Computed values

Calculations on monoclinic FeGeTe₃ (C2/m) with r²SCAN+rVV10 yield a mean atomic volume of 27.9 Å³/atom.
With r2SCAN meta-GGA, we obtain for orthorhombic BaCrMoTe₄ (Pmma) a mean atomic volume of 34.0 Å³/atom.
Calculations on cubic CmFe₂ (Fd3̄m) with r2SCAN meta-GGA yield a mean atomic volume of 16.7 Å³/atom.
With r2SCAN meta-GGA, we obtain for Cu4TaO4 (C2221) an E_f of -1.40 eV/atom.
Calculations on cubic manganese(III) oxide (Pa3̄) with r²SCAN+U yield a maximum local moment m_max of 3.90 μB, a saturation magnetic polarisation Js of 1.76 T, an abs((N_↑ − N_↓)/(N_↑ + N_↓)) at EF of 100 % and an energy of the lowest non-ferromagnetic order relative to the ferromagnetic state of 22 meV per magnetic atom. When Mn2O3 (Pbca) is measured, the ordered moment is 3.5 μB (for Mn, 2 K, neutron powder diffraction).
With r2SCAN meta-GGA, we obtain for Ti5NbNi4 (P4/m) a D_calc of 6.69 g/cc, an E_hull (compound itself excluded from the hull) of 43 meV/atom, a cohesion energy of 5.13 eV/atom and a density of states at the Fermi energy of 0.69 per eV per atom.
With HSE06 hybrid DFT, we obtain for SrScAlTiO6 (R3) a computed minimum direct band gap of 5.09 eV.
Calculations on tetragonal SrCaS₂ (P4/nmm) with r2SCAN meta-GGA yield a shear modulus of 38 GPa and an elastic modulus (E) of 93 GPa.
With r2SCAN meta-GGA, we obtain for tetragonal CoPdZn₂ (P4/mmm) a bulk modulus of 152 GPa.
Calculations on Mg3NiSb (R3m) with PET-OMat, harmonic, on a structure that the potential relaxed and DFT didn't yield a lowest zone-center optical phonon frequency (MLIP, imaginary shown as negative) of 7 cm^-1, a highest zone-centre mode wavenumber from an ML force field neglecting LO/TO splitting of 402 cm^-1, a minimum phonon frequency over cell-doubling q-points with a machine-learned interatomic potential (negative values denote imaginary frequencies) of -73 cm^-1, a largest imaginary phonon frequency from a machine-learning potential (given as negative, 0 if none) of -73 cm^-1 and a phonon ω_max (MLIP) of 402 cm^-1.
Calculations on rhombohedral Y₂FeMoO₆ (R3) with r²SCAN+U yield a bulk modulus of 159 GPa.
Calculations on tetragonal TaReOs (I4mm) with r2SCAN meta-GGA yield a mean atomic volume of 15.7 Å³/atom.